First-principles data

With BLYP, we obtain for BaFe2Se3 in Pnma an atomic volume of 27.9 A^3/atom. Experiment gives BaFe2Se3 (Pnma) a volume of 24.50 Å³/atom (5 K, diffraction). With HSEsol, we obtain for braunite (Mn<sub>7</sub>SiO<sub>12</sub>) an atomic volume of 10.1 A^3/atom. As measured, it has a volume of 10.38 Å³/atom (diffraction). With vdW-DF3-opt2, we obtain for rhombohedral KAl<sub>3</sub>(SO<sub>4</sub>)<sub>2</sub>(OH)<sub>6</sub> in R-3m, no. 166 an atomic volume of 9.3 A^3/atom. When it is measured, the volume is 9.42 Å³/atom (diffraction). Calculations on rhombohedral bismuth iodide with DFT-LDA yield an atomic volume of 39.7 A^3/atom. As measured, it has a volume of 42.23 Å³/atom (diffraction). Calculations on perovskite gadolinium scandium oxide with optB88-vdW yield an atomic volume of 12.6 A^3/atom. In experiments on it, the volume is 12.47 Å³/atom (diffraction). With GGA-PBE, we obtain for olivine-type Mg<sub>2</sub>GeSe<sub>4</sub> an atomic volume of 24.7 A^3/atom. Calculations on inverse spinel cobalt gallate in Imma, no. 74 with r²SCAN+D4 yield an atomic volume of 10.2 A^3/atom. With optB86b-vdW, we obtain for CsGeI3 in R3m an atomic volume of 41.9 A^3/atom. Experiment gives CsGeI3 (R3m) a volume of 42.79 Å³/atom (293 K, diffraction). Calculations on orthorhombic cesium mercury tin sulfide Cs<sub>2</sub>HgSn<sub>3</sub>S<sub>8</sub> in P2<sub>1</sub>2<sub>1</sub>2<sub>1</sub>, no. 19 with DFT-LDA yield an atomic volume of 27.8 A^3/atom. In experiments on Cs2HgSn3S8 (P212121), the volume is 30.25 Å³/atom (293 K, diffraction). With r²SCAN, we obtain for bcc Fe in Im-3m an atomic volume of 11.7 A^3/atom. As measured, it has a volume of 11.73 Å³/atom (diffraction). Calculations on B1 thorium(IV) carbide with GGA-PBE yield an atomic volume of 19.1 A^3/atom. Calculations on type-I clathrate K<sub>4</sub>Si<sub>23</sub> with PBE+D3 yield an atomic volume of 19.8 A^3/atom. Experimentally, it has a volume of 20.24 Å³/atom (diffraction). With r²SCAN+rVV10, we obtain for tetragonal Rh-Sn compound RhSn<sub>2</sub> in I4/mcm, no. 140 an atomic volume of 19.5 A^3/atom. In experiments on it, the volume is 19.25 Å³/atom (diffraction). Calculations on B2 ScIr with r²SCANh yield an atomic volume of 16.5 A^3/atom. Experimentally, ScIr (Pm-3m) has a volume of 16.48 Å³/atom (diffraction). With PBE+U, we obtain for Ir3Ge7-type trimolybdenum heptaantimonide an atomic volume of 25.6 A^3/atom. Calculations on trigonal caesium antimony bromide in P-3m1, no. 164 with HSEsol yield an atomic volume of 37.1 A^3/atom. As measured, it has a volume of 37.80 Å³/atom (diffraction).